First-principles data

NaIn2Sb (P212121) | DFT-r2SCAN | volume: 30.2 Å³ per atom
wolframite-type manganese(II) molybdate | r2SCAN+U | volume: 11.4 Å³ per atom [lab value: MnMoO4 (C2/m): volume 14.23 Å³/atom (diffraction)]
RbPt2Se3 (R-3m) | HSEsol | volume: 26.4 Å³ per atom
orthorhombic Br2 Cl3 Cs1 Mn1 (Imma, #74) | r2SCAN+rVV10 | volume: 30.5 Å³ per atom
monoclinic Lu3 O6 Pr1 (P21/m, #11) | DFT-PBE | volume: 13.8 Å³ per atom
trigonal rubidium hexafluorotitanate(IV) (Rb2TiF6) (P-3m1, #164) | r2SCAN+rVV10 | volume: 15.5 Å³ per atom
monoclinic Co1 F6 K1 Sr1 (Cm, #8) | r2SCAN+U | volume: 13.2 Å³ per atom
trigonal Co3 Ge1 Mn2 (P-3m1, #164) | DFT-r2SCAN | volume: 11.5 Å³ per atom
orthorhombic B6 Be11 Si2 (C222, #21) | DFT-PBE | volume: 8.1 Å³ per atom
cubic diberyllium carbide (Be2C) (Fm-3m, #225) | r2SCAN+rVV10 | volume: 6.7 Å³ per atom [lab value: volume 6.77 Å³/atom (diffraction)]
cubic B1 Cd2 Ni6 (Fm-3m, #225) | DFT-PBEsol | volume: 11.6 Å³ per atom
monoclinic Ag2 Bi1 F6 Na1 (P21/c, #14) | DFT-r2SCAN | volume: 15.3 Å³ per atom